We ran r2SCAN on MoAl<sub>2</sub> (P4/mmm, no. 123) and found that its near-Fermi-level density of states (DOS, window half-width ≈ 0.2 eV) is 0.459 states/eV per atom, its average v<sub>F</sub> is 4.422 10⁵ m/s, its direction-averaged Drude plasma frequency is 3.958 eV, its Drude plasma frequency for light polarized in the basal plane is 4.076 eV, its ω<sub>p</sub> ∥ c is 3.711 eV and its direction-averaged resistivity scaling figure of merit (ρ<sub>0λ</sub>) is 15.61 10⁻¹⁶ Ω m².
When ScRhAu<sub>2</sub> (P4/mmm, no. 123) is calculated with r2SCAN, the near-Fermi-level density of states (DOS, window half-width ≈ 0.2 eV) is 0.167 states/eV per atom.
When ZnTaF<sub>6</sub> (P312, no. 149) is calculated with r2SCAN (remark: doubtful: a missing or small moment may come from starting with too little spin, or none), the near-Fermi-level density of states (DOS, window half-width ≈ 0.2 eV) is 1.359 states/eV per atom.
We ran vdW-DF3-opt2 on Ti<sub>4</sub>NiAg (P4/mmm, no. 123) (on the lattice of Ti4NiCu) and found that its near-Fermi-level density of states (DOS, window half-width ≈ 0.2 eV) is 0.578 states/eV per atom.
When NbCu (P4/mmm, no. 123) (on the lattice of NbPt) is calculated with PBEsol, the near-Fermi-level density of states (DOS, window half-width ≈ 0.2 eV) is 0.953 states/eV per atom, the average v<sub>F</sub> is 4.868 10⁵ m/s, the direction-averaged Drude plasma frequency is 7.132 eV, the Drude plasma frequency for light polarized in the basal plane is 7.891 eV, the ω<sub>p</sub> ∥ c is 5.296 eV and the direction-averaged resistivity scaling figure of merit (ρ<sub>0λ</sub>) is 5.932 10⁻¹⁶ Ω m².
We ran PBEsol on TiNi<sub>2</sub>Ga (P4/mmm, no. 123) and found that its near-Fermi-level density of states (DOS, window half-width ≈ 0.2 eV) is 0.809 states/eV per atom, its average v<sub>F</sub> is 2.652 10⁵ m/s, its Voigt–Reuss–Hill shear modulus is 53.59 GPa, its Young's modulus E in the Hill approximation is 145.6 GPa, its single-crystal elastic constant C11 is 205.1 GPa and its single-crystal elastic constant C12 is 162.1 GPa.
When NiAgCu2 (P4mm) is calculated with SG4, the near-Fermi-level density of states (DOS, window half-width ≈ 0.2 eV) is 0.534 states/eV per atom, the average v<sub>F</sub> is 5.032 10⁵ m/s, the direction-averaged Drude plasma frequency is 5.861 eV, the Drude plasma frequency for light polarized in the basal plane is 5.821 eV, the ω<sub>p</sub> ∥ c is 5.940 eV and the direction-averaged resistivity scaling figure of merit (ρ<sub>0λ</sub>) is 8.743 10⁻¹⁶ Ω m².
We ran PBEsol on VNb<sub>2</sub>CN<sub>2</sub> (Amm2, no. 38) and found that its near-Fermi-level density of states (DOS, window half-width ≈ 0.2 eV) is 0.491 states/eV per atom, its Voigt–Reuss–Hill shear modulus is 197.4 GPa, its Young's modulus E in the Hill approximation is 490.7 GPa, its direction-averaged Drude plasma frequency is 3.304 eV, its direction-averaged resistivity scaling figure of merit (ρ<sub>0λ</sub>) is 14.33 10⁻¹⁶ Ω m² and its isotropic Poisson ratio (VRH) is 0.243.
In the lab, Pt (Fm-3m) shows a plasma energy of 5.1 eV and a plasma energy of 6.6 eV (300 K, infrared Drude fit). In the lab, Pt (fcc, Fm-3m) shows a plasma energy of 5.15 eV (optical). We ran LDA on platinum (I4/mmm, no. 139) and found that its near-Fermi-level density of states (DOS, window half-width ≈ 0.2 eV) is 1.122 states/eV per atom, its average v<sub>F</sub> is 6.588 10⁵ m/s, its direction-averaged Drude plasma frequency is 9.985 eV, its Drude plasma frequency for light polarized in the basal plane is 9.760 eV, its ω<sub>p</sub> ∥ c is 10.42 eV and its direction-averaged resistivity scaling figure of merit (ρ<sub>0λ</sub>) is 3.856 10⁻¹⁶ Ω m².
When SrMgAgSn<sub>2</sub> (I-4m2, no. 119) (+3% uniaxial strain along [001], other dimensions held) is calculated with r2SCAN, the near-Fermi-level density of states (DOS, window half-width ≈ 0.2 eV) is 0.218 states/eV per atom, the elastic strain energy is 7.090 meV atom⁻¹ and the σ<sub>uniaxial</sub> (tensile > 0) is 2.722 GPa.
When Ca<sub>3</sub>GaO (Pm-3m, no. 221) (+0.8% biaxial strain in the (001) plane) is calculated with WC, the near-Fermi-level density of states (DOS, window half-width ≈ 0.2 eV) is 0.724 states/eV per atom.
When Co2TiSi2 (I4/mmm) is calculated with AM05, the near-Fermi-level density of states (DOS, window half-width ≈ 0.2 eV) is 0.544 states/eV per atom.
We ran r2SCAN+SOC on ScPt<sub>2</sub>Sn (I4/mmm, no. 139) and found that its near-Fermi-level density of states (DOS, window half-width ≈ 0.2 eV) is 0.483 states/eV per atom and its average v<sub>F</sub> is 6.024 10⁵ m/s.
When NiLa3O (Pm-3m) is calculated with SG4, the near-Fermi-level density of states (DOS, window half-width ≈ 0.2 eV) is 1.280 states/eV per atom.
Experiment gives unstrained FePt3 (Cu3Au type, Pm-3m) an ordered moment of 3.3 μB (for Fe, 0 K, saturation moment). We ran HSE06 on L12 FePt<sub>3</sub> (Pm-3m, no. 221) (-1.5% uniaxial strain along [110]) (remark: not the ground state) and found that its near-Fermi-level density of states (DOS, window half-width ≈ 0.2 eV) is 0.344 states/eV per atom, its degree of spin polarisation around E<sub>F</sub> is -19.98 %, its maximum local spin moment is 3.849 μB, its elastic strain energy is 3.359 meV atom⁻¹ and its σ<sub>uniaxial</sub> (tensile > 0) is -4.827 GPa.
When RuGe<sub>2</sub> (C2/m, no. 12) (at 20 GPa) is calculated with MGGAC (remark: doubtful: the average over energy may be far from the value at the Fermi level itself, and can even change the other way), the near-Fermi-level density of states (DOS, window half-width ≈ 0.2 eV) is 0.145 states/eV per atom.
When TiMo<sub>2</sub>RuN<sub>2</sub> (Imm2, no. 44) is calculated with HSE06, the near-Fermi-level density of states (DOS, window half-width ≈ 0.2 eV) is 0.274 states/eV per atom.
When Pd<sub>3</sub>Al (Pm-3m, no. 221) (on the lattice of Pd3In) is calculated with LDA, the near-Fermi-level density of states (DOS, window half-width ≈ 0.2 eV) is 0.860 states/eV per atom and the average v<sub>F</sub> is 3.307 10⁵ m/s.
We ran SCAN+rVV10 on alpha-zirconium (P6<sub>3</sub>/mmc, no. 194) (+4.5% shear strain between [11-20] and [0001]) and found that its near-Fermi-level density of states (DOS, window half-width ≈ 0.2 eV) is 0.944 states/eV per atom, its average v<sub>F</sub> is 3.350 10⁵ m/s, its elastic strain energy is 3.680 meV atom⁻¹ and its σ<sub>shear</sub> is 1.210 GPa.
We ran r2SCAN+SOC on Ag<sub>2</sub>Cu<sub>3</sub>Zn (P4/mmm, no. 123) and found that its near-Fermi-level density of states (DOS, window half-width ≈ 0.2 eV) is 0.282 states/eV per atom.
We ran SCAN on Tl<sub>2</sub>SbBi (I-42d, no. 122) and found that its near-Fermi-level density of states (DOS, window half-width ≈ 0.2 eV) is 0.184 states/eV per atom.
When La<sub>2</sub>SnSe (R-3m, no. 166) is calculated with PBEsol, the near-Fermi-level density of states (DOS, window half-width ≈ 0.2 eV) is 0.462 states/eV per atom, the average v<sub>F</sub> is 3.279 10⁵ m/s, the Voigt–Reuss–Hill shear modulus is 24.61 GPa, the Young's modulus E in the Hill approximation is 64.80 GPa, the single-crystal elastic constant C11 is 85.74 GPa and the single-crystal elastic constant C12 is 40.86 GPa.
We ran AM05+SOC on Co<sub>2</sub>Ga<sub>3</sub> (P-3m1, no. 164) and found that its near-Fermi-level density of states (DOS, window half-width ≈ 0.2 eV) is 0.833 states/eV per atom.
In experiments on Au4Cr (I4/m), the ordered moment is 3.2 μB (Au4X structure, for Cr, literature magnetic measurement). We ran PBEsol+SOC on Au<sub>4</sub>Cr (I4/m, no. 87) (remark: not the ground state) and found that its near-Fermi-level density of states (DOS, window half-width ≈ 0.2 eV) is 0.550 states/eV per atom, its maximum local spin moment is 3.461 μB and its highest atom-resolved orbital moment m<sub>L</sub> in absolute value is 0.036 μB.
We ran HSE12s+SOC on Mo<sub>2</sub>Ru<sub>2</sub>CN (Imm2, no. 44) and found that its near-Fermi-level density of states (DOS, window half-width ≈ 0.2 eV) is 0.534 states/eV per atom.
When TiNbZn (Imm2) is calculated with HISS, the near-Fermi-level density of states (DOS, window half-width ≈ 0.2 eV) is 0.349 states/eV per atom and the average v<sub>F</sub> is 4.751 10⁵ m/s.
When ZrLiAg (P4/nmm) is calculated with PBEsol, the near-Fermi-level density of states (DOS, window half-width ≈ 0.2 eV) is 0.442 states/eV per atom, the direction-averaged Drude plasma frequency is 3.369 eV, the Drude plasma frequency for light polarized in the basal plane is 3.265 eV, the ω<sub>p</sub> ∥ c is 3.568 eV, the direction-averaged resistivity scaling figure of merit (ρ<sub>0λ</sub>) is 21.57 10⁻¹⁶ Ω m² and the bulk resistivity × MFP, basal plane is 23.61 10⁻¹⁶ Ω m².
We ran LDA (VWN) on NbAl<sub>2</sub>Mn<sub>3</sub> (P4/mmm, no. 123) and found that its near-Fermi-level density of states (DOS, window half-width ≈ 0.2 eV) is 1.074 states/eV per atom and its degree of spin polarisation around E<sub>F</sub> is -50.29 %.
We ran r2SCAN+SOC on PtRh<sub>3</sub> (Pm-3m, no. 221) and found that its near-Fermi-level density of states (DOS, window half-width ≈ 0.2 eV) is 1.435 states/eV per atom and its average v<sub>F</sub> is 4.027 10⁵ m/s.
We ran LDA on W3Pd (Pm-3n) and found that its near-Fermi-level density of states (DOS, window half-width ≈ 0.2 eV) is 0.930 states/eV per atom.
We ran r2SCAN on MgLu<sub>3</sub>O (Pmmm, no. 47) (on the lattice of MgSc3O) and found that its near-Fermi-level density of states (DOS, window half-width ≈ 0.2 eV) is 0.613 states/eV per atom, its direction-averaged Drude plasma frequency is 4.065 eV and its direction-averaged resistivity scaling figure of merit (ρ<sub>0λ</sub>) is 13.60 10⁻¹⁶ Ω m².
We ran HSE06 on TiTa4Mo (C2/m) (-1.5% uniaxial strain along [100]) and found that its near-Fermi-level density of states (DOS, window half-width ≈ 0.2 eV) is 0.906 states/eV per atom, its elastic strain energy is 2.538 meV atom⁻¹ and its σ<sub>uniaxial</sub> (tensile > 0) is -3.108 GPa.